SrPbTi2O6 in No. 107 was studied in DFT (PBEsol), where its formation energy equals -2.80 eV per atom.
MnZn3 in No. 221 was studied in BLYP (remark: not the ground state), where its net magnetic moment equals 0.65 μB per atom.
Within DFT-LDA, hexagonal boron nitride is found to have a calculated smallest direct gap of 3.421 eV. As measured, BN (hexagonal (h-BN), P63/mmc) has a smallest direct gap of 6.45 eV (film, doped, 300 K, photocurrent excitation spectroscopy).
YScInN3 in No. 156 was studied in DFT (PBEsol) (remark: without LO-TO splitting), where its highest zone-center phonon frequency equals 587 cm⁻¹.